Simulation summary

| Crystal | Symmetry | System | measured | Functional | Remark | Result |
|---|---|---|---|---|---|---|
| MnCoNi6 | Pmm2 | +1% uniaxial strain along [010] | - | PBEsol | - | theoretical band gap 0.00 eV |
| Mg3ZnSe4 (magnesium zinc selenide) | Cmmm, No. 65 | - | - | PBEsol | doubtful | hole conductivity effective mass (directional harmonic mean) 0.554 m_e |
| wurtzite beryllium oxide | P63mc, No. 186 | +1.12% shear strain between [0001] and [11-20] | - | PBEsol | - | E_strained − E_unstrained 0.365 meV/atom; τ 1.533 GPa |
| W3MoSe8 | Pmm2 | +1.6% uniaxial strain along [100], other dimensions held | - | rev-vdW-DF2 | - | theoretical band gap 0.87 eV |
| lithium iron phosphate | Fdd2, No. 43 | - | LiFePO4 (Pnma): volume 10.40 Å³/atom (293 K, diffraction) | PBEsol | - | atomic volume 10.2 Å³/atom |
| rock-salt zirconium nitride | - | - | bulk modulus 216 GPa (single crystal, from measured single-crystal elastic constants) | PBE | - | bulk modulus 250 GPa |
| HgZnSSe | P3m1, No. 156 | +1% biaxial strain in the (11-20) plane | - | vdW-DF-C09 | - | E_strained − E_unstrained 1.178 meV/atom; half-trace of the in-plane stress tensor (compression negative) 0.809 GPa |
| SnGeN2 | I-42d, No. 122 | - | - | LDA | doubtful | density of states within about 0.2 eV of the Fermi energy 0.032 states/eV per atom |
| Ga2CS | R3m, No. 160 | - | - | MS2 | - | electron band mass 0.32 m_e |
| In2GaAl3P6 | P-4m2 | -3% biaxial strain in the (110) plane, other dimensions held | - | r2SCAN | - | electron band mass 0.34 m_e |
| MgZn3O4 | Pmm2 | -1.5% biaxial strain in the (001) plane | - | PBE | - | unit-cell edge length a 3.228 Å; cell parameter along the b axis 6.439 Å; lattice constant c 4.705 Å; mass density 4.830 g/cm^3; mean distance to the closest neighbouring atom 1.989 Å; shortest O–neighbor distance in the first coordination shell 1.973 Å |
| Li2CuSb (lithium copper antimonide) | F-43m, No. 216 | +2% biaxial strain in the (001) plane, other dimensions held | - | PBEsol | without LO-TO splitting | maximum zone-center phonon frequency (no LO-TO splitting) 348 1/cm |
| HfZr3O8 (hafnium zirconium oxide) | Pmm2, No. 25 | +1.6% biaxial strain in the (100) plane | - | PET-MAD-S 1.6+D3(BJ) (machine-learned potential) | without LO-TO splitting | maximum zone-center phonon frequency (no LO-TO splitting) 694 1/cm |
| TiMo2Si6 | C222 | - | - | LDA | - | atomic volume 13.2 Å³/atom |
| SrGdFe2O5 | Pmc21 | - | - | PBE+U | - | total magnetic moment per atom 0.67 μB/atom |
| Ti2NiCN2 | P3m1 | - | - | MACE-MPA-0 (machine-learned potential) | - | min. optical phonon freq. at Γ (imag. as negative) 60.64 1/cm |
| CaLaAuSi3 (calcium lanthanum gold silicide) | Amm2, No. 38 | - | - | rSCAN | doubtful | density of states within about 0.4 eV of the Fermi energy 0.356 states/eV per atom |
| PbHgTe2 (lead mercury telluride) | P4/mmm, No. 123 | - | - | PBEsol | - | atomic volume 30.4 Å³/atom |
| Cd2SeTe | P3m1, No. 156 | +3% biaxial strain in the (0001) plane | - | bond-order (force field) | - | E_strained − E_unstrained 14.05 meV/atom; half-trace of the in-plane stress tensor (compression negative) 2.344 GPa |
| Fe3GaP (iron gallium phosphide) | Pm-3m, No. 221 | - | - | PBE | - | density of states within about 0.2 eV of the Fermi energy 0.530 states/eV per atom; electron spin polarization in an energy window around E_F -10.48 %; maximum site-projected spin moment 2.143 Bohr magnetons |
| SrSc2TiO6 | Imm2 | - | - | rigid-ion Morse (force field) | without LO-TO splitting | maximum zone-center phonon frequency (no LO-TO splitting) 829 1/cm |
| Fe2SeTe | Pmmn, No. 59 | - | - | r2SCAN | - | density of states within about 0.2 eV of the Fermi energy 0.882 states/eV per atom; electron spin polarization in an energy window around E_F -39.12 %; maximum site-projected spin moment 2.411 Bohr magnetons |
| tetracobalt nitride | Pm-3m, No. 221 | - | - | PET-OMat-S (machine-learned potential) | - | longitudinal sound speed in the polycrystalline material 6.544 km/s; polycrystalline transverse sound velocity 3.511 km/s; elastic Debye temperature θ_D 536.7 K |
| WCo3PtNi3 intermetallic | P-4m2, No. 115 | +1% uniaxial strain along [110] | - | r2SCAN | - | atomic volume 11.9 Å³/atom |
| tantalum pentoxide | Pmmn, No. 59 | +2.25% biaxial strain in the (001) plane | unstrained Ta2O5 (phase not stated): density 8.2 g/cm³ (given as specific gravity) | PBEsol | - | unit-cell edge length a 3.925 Å; cell parameter along the b axis 13.29 Å; lattice constant c 3.851 Å; mass density 7.309 g/cm^3; first-shell Ta bond distance (max.) 2.244 Å |
| cadmium metastannate | R32, No. 155 | - | - | MACE-MPA-0 (machine-learned potential) | - | VRH shear modulus G 47.31 GPa; VRH Young's modulus 127.4 GPa; stiffness matrix element C11 225.1 GPa; stiffness matrix element C12 132.7 GPa; stiffness matrix element C13 90.13 GPa; stiffness matrix element C33 186.4 GPa |
| titanium dioxide(B) | C2/m, No. 12 | - | TiO2 (anatase, I41/amd): electron mass 1 m_e (single crystal) | GFN1-xTB (tight binding) | doubtful | electron band mass 2.45 m_e |
| GeSiO4 | Cmmm, No. 65 | - | - | PBEsol | - | unit-cell edge length a 6.064 Å; cell parameter along the b axis 6.130 Å; lattice constant c 2.782 Å; mass density 5.290 g/cm^3; mean distance to the closest neighbouring atom 1.808 Å |
| Sr2ZrSnO6 (strontium zirconium tin oxide) | C2/m, No. 12 | +1.5% biaxial strain in the (001) plane | - | PBE | - | atomic volume 14.3 Å³/atom |
| Sb8Se6Te5S | - | 2D sheet, +2% biaxial strain in its plane | - | PBE | doubtful | E_vac − E_CBM 4.10 eV |
| Sn6Ge2SSe5Te2 | Pm, No. 6 | - | - | PBE | doubtful: it includes the strain energy of another functional's geometry | ΔH_f -0.31 eV atom⁻¹ |
| W3ReS2Se6 | Pm, No. 6 | +0.5% biaxial strain in the (001) plane | - | PBE+D3(BJ) | - | atomic volume 19.1 Å³/atom |